Simulation summary

NbTiBa₂S₆ [P3̄m1] by r²SCAN+rVV10 => calculated VBM–CBM gap 0.00 eV
hafnium nitride iodide [Cmcm] by HSE06 => calculated VBM–CBM gap 2.66 eV
Mo₂TeO₈ [P3̄m1] by QSGW => calculated VBM–CBM gap 4.65 eV
ScLiSe₂ [I4₁/amd] by r²SCAN => calculated VBM–CBM gap 1.28 eV
samarium niobate [P2₁/c] by r²SCAN (remark: 4f levels left out) => calculated VBM–CBM gap 3.73 eV; vs experiment: SmNbO4 (monoclinic fergusonite, C2/c): band gap = 4.95 eV (powder, UV-vis diffuse reflectance)
ordered Mg₀.₅Zn₀.₅TiO₃ [R3] by HSE06 => calculated VBM–CBM gap 4.78 eV
SiS2-type beryllium bromide by G0W0 with spin-orbit coupling => calculated VBM–CBM gap 8.01 eV
Li2Al2SiS6 [C2] by r²SCANh => calculated VBM–CBM gap 4.34 eV